Computed values

Gd2CuO4 (I4/mmm, #139)
functional: HSE06, on the structure from r²SCAN+U
ion-clamped dielectric constant: 4.69
experimental value: electronic permittivity 5.9 (single crystal, in the basal plane, 300 K, infrared reflectance)

Li2Ca3Ge2Te4Se2 (R-3m, #166)
functional: r2SCAN
ion-clamped dielectric constant: 9.28

ScCr2Nb3O12 (P2/c, #13)
functional: PBEsol+U
ion-clamped dielectric constant: 6.27
lowest optical phonon frequency at Γ: 80 cm⁻¹
highest Γ-point phonon frequency including LO–TO splitting: 824 cm⁻¹
birefringence in the static limit: 1.35
lowest IR-active phonon frequency: 154 cm⁻¹

Mg3Si5As6 (R3, #146)
functional: r²SCANh
ion-clamped dielectric constant: 8.87
lowest optical phonon frequency at Γ: 80 cm⁻¹
highest Γ-point phonon frequency including LO–TO splitting: 465 cm⁻¹

LuZn3Hf3F21 (Cmc21, #36)
functional: PBE0
ion-clamped dielectric constant: 1.98
lowest optical phonon frequency at Γ: -13 cm⁻¹
highest Γ-point phonon frequency including LO–TO splitting: 661 cm⁻¹

ScTaO4 (I41/a, #88)
functional: r²SCANh
ion-clamped dielectric constant: 4.57
lowest optical phonon frequency at Γ: 43 cm⁻¹
highest Γ-point phonon frequency including LO–TO splitting: 877 cm⁻¹
smallest eigenvalue of the total (electronic + ionic) static dielectric tensor: 60.0
mean infrared-active phonon frequency: 82 cm⁻¹

Na6Cu3Ti2GeO12 (C2/m, #12)
functional: HSE06, on the structure from r²SCAN+U
ion-clamped dielectric constant: 3.87

La2ScAlO6 (P21/c, #14)
functional: r2SCAN
ion-clamped dielectric constant: 4.55
lowest optical phonon frequency at Γ: 72 cm⁻¹
highest Γ-point phonon frequency including LO–TO splitting: 720 cm⁻¹
mean infrared-active phonon frequency: 187 cm⁻¹

CrNbO4 (C2/m, #12)
functional: HSE06, on the structure from r²SCAN+U
ion-clamped dielectric constant: 4.53

tetragonal PbTiO3 (P4mm)
functional: r2SCAN
ion-clamped dielectric constant: 5.94
lowest optical phonon frequency at Γ: 99 cm⁻¹
highest Γ-point phonon frequency including LO–TO splitting: 860 cm⁻¹
experimental value: electronic permittivity 6.25

Na2W2O7 (Pnma)
functional: r2SCAN
ion-clamped dielectric constant: 4.31
lowest optical phonon frequency at Γ: 13 cm⁻¹
highest Γ-point phonon frequency including LO–TO splitting: 971 cm⁻¹
mean infrared-active phonon frequency: 63 cm⁻¹

MgMoO4 (C2/m)
functional: r2SCAN
ion-clamped dielectric constant: 2.43
lowest optical phonon frequency at Γ: -28 cm⁻¹
highest Γ-point phonon frequency including LO–TO splitting: 1018 cm⁻¹

W3Si2O13 (P1)
functional: r²SCAN+U
ion-clamped dielectric constant: 4.09
lowest optical phonon frequency: 32 cm⁻¹
highest Γ-point phonon frequency including LO–TO splitting: 1280 cm⁻¹
largest principal refractive index: 2.13
largest principal value of Z*(W): 10.82 e

YMg(CN2)N (R3m, #160)
functional: r2SCAN
ion-clamped dielectric constant: 4.57
lowest optical phonon frequency at Γ: 119 cm⁻¹
highest Γ-point phonon frequency including LO–TO splitting: 2253 cm⁻¹

CdZnP4 (C2221, #20)
functional: HSEsol
ion-clamped dielectric constant: 13.95
lowest optical phonon frequency at Γ: 48 cm⁻¹
highest Γ-point phonon frequency including LO–TO splitting: 492 cm⁻¹

zincite (ZnO)
functional: r2SCAN
ion-clamped dielectric constant: 4.37
lowest optical phonon frequency at Γ: 92 cm⁻¹
highest Γ-point phonon frequency including LO–TO splitting: 566 cm⁻¹
mean infrared-active phonon frequency: 389 cm⁻¹
experimental value: electronic permittivity 3.7 (wurtzite, 298 K)